Simulation summary

1. In5As3SO2 [Pmm2]: DFT-PBEsol (remark: without LO-TO splitting) highest zone-center phonon 498 cm-1
2. SnGeTe₂ [Pm]: DFT-HSE06 volume 30.6 Å³/atom
3. LaAuS₂ [R-3m]: vdW-DF (remark: doubtful: it includes the strain energy of another functional's geometry) formation energy -1.47 eV/atom
4. Ba₂ZrPtO₆ [Fm-3m]: DFT-PBEsol theoretical smallest direct gap 1.629 eV
5. MnNi₅ [P-6m2]: PET-OMat-S (machine-learned potential) (remark: without LO-TO splitting) highest zone-center phonon 296 cm-1
6. Li₃Ti₃Ir₃SnSi₂ [Imm2]: DFT-r2SCAN lowest optical phonon at the zone centre (negative if imaginary) 99.26 cm⁻¹
7. YCuSnS₃ [P2₁/m]: DFT-PBEsol (remark: without LO-TO splitting) highest zone-center phonon 302 cm-1
8. MgCu2SnSeTe3 [Cm]: DFT-r2SCAN volume 28.4 Å³/atom
9. strontium hexafluorotitanate [R-3m], ε_biax = -2.25% in the (0001) plane, all other strains zero: SOGGA (remark: without LO-TO splitting) highest zone-center phonon 641 cm-1
10. MgCd₄Te₅ [I-4m2], (001)-plane biaxial strain: -2%: DFT-r2SCAN lowest optical phonon at the zone centre (negative if imaginary) 28.68 cm⁻¹
11. MnPt₂Ga [Fm-3m]: DFT-r2SCAN formation energy -0.64 eV/atom
12. Ba₃Pd₃Zn₃GaSi₂ [Cm]: DFT-PBEsol formation energy -0.50 eV/atom
13. Sc₂Si₄O₁₁ [P-1], fixed Al₂Si₄O₁₁ cell: G0W0+BSE binding energy of the lowest direct exciton 1.889 eV, energy of the lowest bright exciton 5.891 eV, refractive index at 589 nm with excitons 1.641
14. CuCdAlTe3 [Cm]: DFT-PBEsol formation energy -0.31 eV/atom
15. Ti2VCu [P42/mmc]: optB88-vdW density of states within about 0.4 eV of the Fermi level 1.131 states/eV per atom
16. LuInV2O8 [I-4]: PET-OMAD-S (machine-learned potential) volume 11.1 Å³/atom
17. HfSn₂PtS₈ [C2/m], ε_biax = +3% in the (100) plane, all other strains zero: BEEF-vdW energy relative to the unstrained cell 10.56 meV/atom, mean in-plane stress, positive in tension 2.330 GPa
18. La2PdTe [R-3m]: DFT-HSE06 density of states within about 0.2 eV of the Fermi level 0.403 states/eV per atom, mean Fermi velocity 2.123 10⁵ m/s
19. Hf₂N₂O [C2/m]: DFT-r2SCAN (remark: without LO-TO splitting) highest zone-center phonon 692 cm-1
20. Co₄AsP₃SeS₃ [R3]: PBE0-1/3 elastic Debye temperature 657.4 K
21. LuScAs₂O₈ [I-4m2]: DFT-PBEsol theoretical smallest direct gap 3.811 eV
22. Zn₄SSe₃ [P3m1], (0001)-plane biaxial strain: -1.5%: HLE16 theoretical band gap 2.76 eV
23. In5GaAs3PSb2 [P1], -1.2% biaxial strain in the (010) plane: DFT-r2SCAN (remark: without LO-TO splitting) highest zone-center phonon 309 cm-1
24. Ta₂Mo₃ [I4/mmm], fixed W₂Mo₃ cell: DFT-r2SCAN resistivity at 300 K 4.9 μΩ cm [lab value: unstrained Mo0.6Ta0.4 (alloy, Im-3m): resistivity = 21.2 μΩ cm (273 K, dc four-probe)]
25. Pb₂CuO₂F₂ [I4/mmm]: optB86b-vdW+U density of states within about 0.2 eV of the Fermi level 0.119 states/eV per atom
26. InGaAl₄N₃P₃ [Cm], +3% [100] uniaxial strain: DFT-HSE06 theoretical smallest direct gap 0.947 eV, energy relative to the unstrained cell 7.464 meV/atom, uniaxial stress, positive in tension 5.096 GPa
27. ScIn₃N₄ [P-43m]: GFN1-xTB (tight binding) volume 12.7 Å³/atom
28. AuIn₂ [Fm-3m], (110)-plane biaxial strain: +0.5%: DFT-HSE06 lowest optical phonon at the zone centre (negative if imaginary) 110.8 cm⁻¹
29. Al₄AsSb₃ [P3m1]: PET-OMAD-S (machine-learned potential) (remark: without LO-TO splitting) highest zone-center phonon 344 cm-1
30. Zr₂ZnC [R-3m]: DFT (LDA) formation energy -0.63 eV/atom
31. Pd5InSe [P4/mmm]: DFT-r2SCAN resistivity from phonons at 300 K (in the basal plane) 36.56 μΩ cm, resistivity from phonons at 300 K (along c) 26.08 μΩ cm, electron-phonon coupling constant λ 0.346, electrons' mean free path at 300 K 7.380 nm
32. TaNb₂Al [P4/mmm]: MS0 volume 17.2 Å³/atom